Calculated properties

D022 VNi$_3$, +0.8% uniaxial strain along [001] | BLYP | average volume per atom 12 Å^3/atom [experiment: unstrained VNi3 (I4/mmm): volume = 11.14 Å³/atom (diffraction)]
CaGe$_2$Al$_2$ (space group P4/nmm, No. 129) | HSE06 | average volume per atom 21 Å^3/atom [experiment: CaGe2Al2 (P-3m1): volume = 21.68 Å³/atom (293 K, diffraction)]
Na2HgSiS2Se2 (space group Fmm2) | r²SCAN | average volume per atom 26 Å^3/atom
BaSiS$_3$ (space group C2/m, No. 12) | PBEsol | average volume per atom 24 Å^3/atom
TaMoN (space group P4/nmm) | optPBE-vdW | average volume per atom 13 Å^3/atom [experiment: volume = 12.34 Å³/atom (diffraction)]
YIn (space group Cmcm, No. 63) | PBEsol | average volume per atom 27 Å^3/atom [experiment: YIn (Pm-3m): volume = 27.65 Å³/atom (diffraction)]
MgLi$_2$SnS$_4$ (space group I$\bar{4}$2m, No. 121) | PBEsol | average volume per atom 22 Å^3/atom
RbCd$_5$ (space group P6/mmm, No. 191) | rev-vdW-DF2 | average volume per atom 28 Å^3/atom
MgSc$_2$Se$_4$ (magnesium scandium selenide) (space group R$\bar{3}$m, No. 166) | r2SCAN+D3(BJ) | average volume per atom 27 Å^3/atom
Cd$_3$HgS$_2$Te$_2$ (space group P3m1, No. 156) | PBEsol | average volume per atom 29 Å^3/atom
Eu$_2$CdBi$_2$ (space group Cmc2$_1$, No. 36) | PBEsol | average volume per atom 31 Å^3/atom
Bi$_2$S$_3$ (bismuth sulphide) (space group P$\bar{4}$2$_1$c, No. 114) | SevenNet-l3i5 (machine-learned potential) | average volume per atom 31 Å^3/atom [experiment: Bi2S3 (Pnma): volume = 25.35 Å³/atom (diffraction)]
SnSSe (space group I2$_1$2$_1$2$_1$, No. 24) | rSCAN | average volume per atom 31 Å^3/atom
Cd$_3$ZnS$_3$Te (space group P3m1, No. 156) | Stillinger-Weber (force field) | average volume per atom 25 Å^3/atom
LiIn$_2$SbTe$_2$ (space group I$\bar{4}$m2, No. 119) | PET-OMAD-S (machine-learned potential) | average volume per atom 33 Å^3/atom
IrAgCu3 (space group Cm), +2.4% biaxial strain in the (001) plane | r²SCAN | average volume per atom 14 Å^3/atom
rhombohedral potassium metaniobate, +2.4% biaxial strain in the (11-20) plane | PET-OMat-S+D3(BJ) (machine-learned potential) | average volume per atom 14 Å^3/atom [experiment: unstrained KNbO3 (P4mm): volume = 12.98 Å³/atom (diffraction)]
KNaCa$_2$F$_2$Br$_4$ (space group Amm2, No. 38) | r²SCAN | average volume per atom 27 Å^3/atom
BaTe (space group Pm-3m), -0.5% biaxial strain in the (001) plane | PET-OMAD-S (machine-learned potential) | average volume per atom 36 Å^3/atom [experiment: unstrained BaTe (Fm-3m): volume = 42.62 Å³/atom (diffraction)]
LaScNi$_2$Sn$_2$ (space group P$\bar{3}$m1, No. 164) | HSE06 | average volume per atom 21 Å^3/atom
hexagonal nickel sulphide | PET-OMAD-S (machine-learned potential) | average volume per atom 13 Å^3/atom [experiment: volume = 13.60 Å³/atom (diffraction)]
MgCaO$_2$ (space group R$\bar{3}$m, No. 166) | PBEsol | average volume per atom 11 Å^3/atom
Cu$_2$CdGeSe$_3$Te (space group Cm, No. 8), -0.5% uniaxial strain along [010] | r²SCAN | average volume per atom 24 Å^3/atom
spinel trisilicon tetranitride | SCAN | average volume per atom 8 Å^3/atom [experiment: Si3N4 (P63/m): volume = 10.39 Å³/atom (200 K, diffraction)]